First-principles data

PET-OMat-S (machine-learned potential) run on orthorhombic Al4As3Sb (Amm2) finished: shear modulus (Hill average) = 35.53 GPa, Young's modulus (Hill average) = 89.32 GPa, Poisson's ratio (Hill average) = 0.257, Vickers hardness (empirical estimate) = 5.365 GPa, longitudinal speed of sound in a polycrystal = 5.383 km/s, transverse speed of sound in a polycrystal = 3.078 km/s
MACE-MPA-0 (machine-learned potential) run on TaW2Cr2 (I4/mmm) finished: bulk modulus = 291 GPa
DFT (PBEsol) run on hexagonal Sn2CoFe (P6/mmm), +1.2% biaxial strain in the (0001) plane finished: density of states within about 0.4 eV of the Fermi level = 0.884 states/eV per atom, spin polarisation near the Fermi level = -11.79 %, largest spin moment on one atom = 2.039 μB
PET-OMat-S (machine-learned potential) run on CaAl2S4 (Fd-3m) finished: volume = 21.3 Å³/atom
AM05 run on Al2ScN3 (P3m1) finished: mean electron effective mass = 0.84 m_e
DFT (PBEsol) run on rhombohedral Ga4InP4Sb (R3m), -1% uniaxial strain along [0001] finished: volume = 22.6 Å³/atom
DFT (PBEsol) run on spinel magnesium scandium sulfide, +1.5% biaxial strain in the (001) plane finished: density = 2.696 g/cm³, mean distance to the nearest neighbour = 2.480 Å, shortest distance from Mg to its first shell of neighbours = 2.448 Å, longest distance from Mg to its first shell of neighbours = 2.448 Å, strain normal to the (001) plane = -2.183 %
SevenNet-l3i5 (machine-learned potential) run on rhombohedral Ir8GeSi7 (R3) finished: bulk modulus = 241 GPa
PET-MAD-S 1.6 (machine-learned potential) run on rhombohedral Bi7Pt4Sb (R3) finished: volume = 25.5 Å³/atom
r2SCAN meta-GGA run on monoclinic Sn2STe (C2/m) (remark: doubtful: it includes the strain energy of another functional's geometry) finished: formation energy = -0.30 eV/atom
DFT (PBE) run on bcc cobalt (remark: doubtful: the cell is unstable against strain in DFT) finished: elastic constant C11 = 181.3 GPa, elastic constant C12 = 208.3 GPa, elastic constant C44 = 130.5 GPa, shear modulus (Hill average) = 46.67 GPa, Young's modulus (Hill average) = 130.1 GPa, Poisson's ratio (Hill average) = 0.393; vs experiment: Co (P63/mmc): shear modulus = 80 GPa (298 K), Poisson's ratio = 0.31 (polycrystal, 295 K); Co (α (hcp), P63/mmc): Young's modulus = 210 GPa
rVV10 run on monoclinic Sn4Ge4Se7Te (Pm) (remark: doubtful) finished: mean electron effective mass = 0.20 m_e
DFT (PBEsol) run on Te2V2O9 (Fdd2) finished: lattice constant a = 6.754 Å, lattice constant b = 28.00 Å, lattice constant c = 7.052 Å, density = 4.991 g/cm³, mean distance to the nearest neighbour = 1.786 Å; vs experiment: a = 6.794, b = 28.01, c = 7.218 Å (diffraction, on the paper's own axes)
DFT (PBEsol) run on nickel bromide, two-dimensional crystal, -2% uniaxial strain in its plane, at right angles to a shortest lattice vector finished: mean distance to the nearest neighbour = 2.478 Å, height between the outermost atoms = 2.786 Å, shortest distance from Ni to its first shell of neighbours = 2.478 Å, longest distance from Ni to its first shell of neighbours = 2.499 Å, transverse strain in the plane = 0.558 %
PET-OMat-S (machine-learned potential) run on Y3NTe3 (P-62m) finished: volume = 28.4 Å³/atom
PBE0@PBE run on 2H-aluminum phosphide, at 0.5 GPa finished: computed band gap = 3.32 eV; vs experiment: AlP (F-43m) at ambient pressure: band gap = 2.5 eV (300 K)
DFT (PBE) run on high-temperature hexagonal CsCuCl3 (P63/mmc), at 1.5 GPa finished: computed band gap = 0.00 eV; vs experiment: CsCuCl3 (perovskite): optical gap = 2.2 eV (film, direct, UV-Vis Tauc plot)
DFT (PBE) run on monoclinic zinc tungstate (P2/c), +4.5% shear strain between [100] and [010] finished: mean distance to the nearest neighbour = 1.887 Å, shortest distance from Zn to its first shell of neighbours = 2.046 Å, longest distance from Zn to its first shell of neighbours = 2.375 Å
DFT (PBEsol) run on CdZn4S5 (R3m), -2.4% biaxial strain in the (10-10) plane finished: hole mass (harmonic mean over directions) = 0.514 m_e, energy relative to the unstrained cell = 9.766 meV/atom, mean in-plane stress, positive in tension = -3.099 GPa
MACE-MPA-0 (machine-learned potential) run on trigonal SnSi3C2Ge2 (P3m1) finished: bulk modulus = 84 GPa
SevenNet-0 (machine-learned potential) run on trigonal Be3HgS3Se (P3m1) finished: elastic constant C11 = 80.85 GPa, elastic constant C12 = 38.16 GPa, elastic constant C13 = 57.79 GPa, elastic constant C33 = 124.2 GPa, elastic constant C44 = -0.64 GPa
DFT (PBEsol) run on monoclinic TiZrHf2O8 (P2) finished: volume = 13.3 Å³/atom
DFT (PBE) run on 2H-SiC (P63mc), started as wurtzite finished: density = 3.170 g/cm³, mean distance to the nearest neighbour = 1.893 Å, lattice constant a = 3.092 Å, lattice constant c = 5.074 Å, shortest distance from Si to another atom = 1.893 Å; vs experiment: density = 3.2 g/cm³ (2H wurtzite, single crystal, X-ray density, X-ray diffraction), a = 3.081, c = 5.037 Å (2H, 300 K)
DFT (PBEsol) run on CsRbPb2Br6 (P4/mmm), on the lattice of CsRbPb2Cl6 finished: mean distance to the nearest neighbour = 3.028 Å, mean distance from the Br site to its 2 nearest neighbours = 2.801 Å
DFT (PBEsol) run on KLiH2S2 (P-4m2), at 12 GPa finished: hole mass (harmonic mean over directions) = 1.148 m_e
DFT (PBEsol) run on Si3C5, sheet, +0.8% biaxial strain in its plane (remark: doubtful) finished: electron affinity = 4.26 eV
DFT-LDA run on cubic tin monoxide (Fm-3m) finished: volume = 15.7 Å³/atom; vs experiment: SnO (P4/nmm): volume = 17.48 Å³/atom (diffraction)
GW (G₀W₀@PBE) run on trigonal AlInBN3 (P3m1) finished: computed smallest direct gap = 1.946 eV
DFT (PBEsol) run on monoclinic Pb2STe (C2/m), +3% uniaxial strain along [001] finished: longest distance from S to its first shell of neighbours = 3.112 Å, mean transverse strain = -0.942 %
rev-vdW-DF2 run on hexagonal InBN2 (P-6m2) finished: volume = 12.0 Å³/atom
DFT (PBE) run on tetragonal Sn4RuMg (I4/mcm), -1.2% biaxial strain in the (001) plane finished: strain normal to the (001) plane = 0.721 %
PBE0@PBE run on hexagonal tungsten trioxide (P6/mmm), at 20 GPa finished: computed band gap = 2.95 eV; vs experiment: WO3 (hexagonal, P6/mmm): optical gap = 3.17 eV (nanostructure, hydrothermal nanosheet film grown with 20% ethanol, UV-Vis Tauc plot)